1. SrTiO₃ in P4mm, tetragonal: LDA density 5.291 g/cm³, mean distance to the nearest neighbour 2.085 Å, lattice constant a 3.862 Å, lattice constant c 3.862 Å, mean distance from the Sr site to its 8 nearest neighbours 2.727 Å; vs expt.: SrTiO3 (Pm-3m): density = 5.13 g/cm³ (specific gravity)
2. Co₂SiO₄ in Fd3̄m, cubic, +2.4% isotropic strain within the (110) plane: PBEsol volume 10 Å³ per atom; vs expt.: unstrained Co2SiO4 (Pnma): volume = 10.54 Å³/atom (diffraction)
3. WMoSe₄ in P6̄m2, hexagonal: rev-vdW-DF2 volume 21 Å³ per atom
4. Sr₂CdMoS₆ in I4/m, tetragonal: rSCAN magnetic moment 0.0 μB per atom
5. MgZnO₂ in Pmn2₁, orthorhombic: PBE bulk modulus 122 GPa
6. calcite-type GaBO3 in R-3c, +2% biaxial strain in the (10-10) plane: PBEsol (remark: doubtful) hole mass (harmonic mean over directions) 1.307 m_e
7. Ga₃Al₂N₅ in R3m, rhombohedral, +0.75% isotropic strain within the (0001) plane: HSE06 theoretical band gap 3.6 eV; vs expt.: Al0.4Ga0.6N (alloy, wurtzite, P63mc): band gap = 4.22 eV (film, 295 K, optical transmission)
8. wurtzite InN in P63mc: vdW-DF-cx lowest optical phonon at the zone centre (negative if imaginary) 81.15 cm⁻¹
9. InAlSe₃ in R3̄, rhombohedral: SevenNet-0 (machine-learned potential) volume 24 Å³ per atom
10. orthorhombic RuTe₂, +3.6% axial strain in the [100] direction: PET-MAD-S 1.6 (machine-learned potential) volume 24 Å³ per atom; vs expt.: unstrained RuTe2 (Pnnm): volume = 22.66 Å³/atom (diffraction)
11. La2Y2N3F3 in Pm, -1.6% uniaxial strain along [001]: PBE theoretical smallest direct gap 2.434 eV
12. SiGe in Cm, monoclinic: PBE shear modulus (Hill average) 55.81 GPa, Young's modulus (Hill average) 133.8 GPa
13. TeSe5 in P1, -3% uniaxial strain along [001], other dimensions held: GLLB-SC theoretical smallest direct gap 0.839 eV
14. GaNbO₄ in P2₁/c, monoclinic: PBEsol mean distance from the Ga site to its 6 nearest neighbours 2.016 Å
15. WVS₃Te in P3m1, trigonal: r²SCAN density of states within about 0.2 eV of the Fermi level 0.266 states/eV per atom, spin polarisation near the Fermi level -59.96 %, largest spin moment on one atom 0.847 μB
16. LaB6 in Pm-3m, at 5 GPa: r2SCAN+D3(BJ) density of states within about 0.2 eV of the Fermi level 0.116 states/eV per atom
17. Pb₄C₃Ge in P6₃mc, hexagonal: LDA volume 20 Å³ per atom
18. GeSiO₄ in P2₁, monoclinic, +2.25% [001]/[010] shear strain: PBEsol (remark: doubtful) hole mass (harmonic mean over directions) 2.724 m_e
19. Cs₂Zn₃ZrF₁₂ in R3̄m, rhombohedral, +2.4% isotropic strain within the (0001) plane: r²SCAN energy relative to the unstrained cell 5.490 meV/atom, mean in-plane stress, positive in tension 2.347 GPa
20. AlTaO4 in Cmmm: WC volume 10 Å³ per atom; vs expt.: AlTaO4 (C2/m): volume = 11.73 Å³/atom (diffraction)
21. CdZnTe₂ in P4̄m2, tetragonal, under uniaxial strain of +1.6% in the [001] direction, other dimensions fixed: PBEsol+D3(BJ) electron effective mass 0.08 electron masses
22. In2Al2As2SbP in Pm, -1% biaxial strain in the (100) plane: PET-OMAD-S+D3(BJ) (machine-learned potential) energy relative to the unstrained cell 1.275 meV/atom, mean in-plane stress, positive in tension -0.812 GPa
23. V₅B₂Si in I4/mcm, tetragonal, -2% isotropic strain within the (001) plane: r²SCAN strain normal to the (001) plane 1.166 %
24. CaMgPI in R3m, rhombohedral: PBE theoretical band gap 1.9 eV
25. As2Te3, sheet, -0.75% uniaxial strain along a shortest lattice vector: PBE electron affinity 3.9 eV
26. Mg₂CdZnO₄ in P4/mmm, tetragonal, -2% isotropic strain within the (110) plane: PBE theoretical smallest direct gap 2.364 eV
27. alpha-WO₃ in P4/ncc, tetragonal: PBE (remark: doubtful) electron effective mass 0.26 electron masses; vs expt.: WO3 (P21/c): electron mass = 0.9 m_e (298 K, approximate value)
28. SnSiGe₂ in Pm, monoclinic, +0.75% isotropic strain within the (100) plane: PBE volume 26 Å³ per atom
29. ferroelectric LiNbO₃: HSE06@PBE theoretical smallest direct gap 5.500 eV; vs expt.: smallest direct gap = 4.0 eV (single crystal, 298 K, direct transition)
30. TaWMo₂Se₈ in Cm, monoclinic, +0.75% axial strain in the [010] direction: r2SCAN+rVV10 (remark: doubtful) density of states within about 0.4 eV of the Fermi level 0.249 states/eV per atom
31. Li₈SeS₃ in Pm3̄m, cubic: PBE electron effective mass 0.40 electron masses
32. In₅GaSb₆ in P3m1, trigonal: PET-OMat-S (machine-learned potential) bulk modulus 39 GPa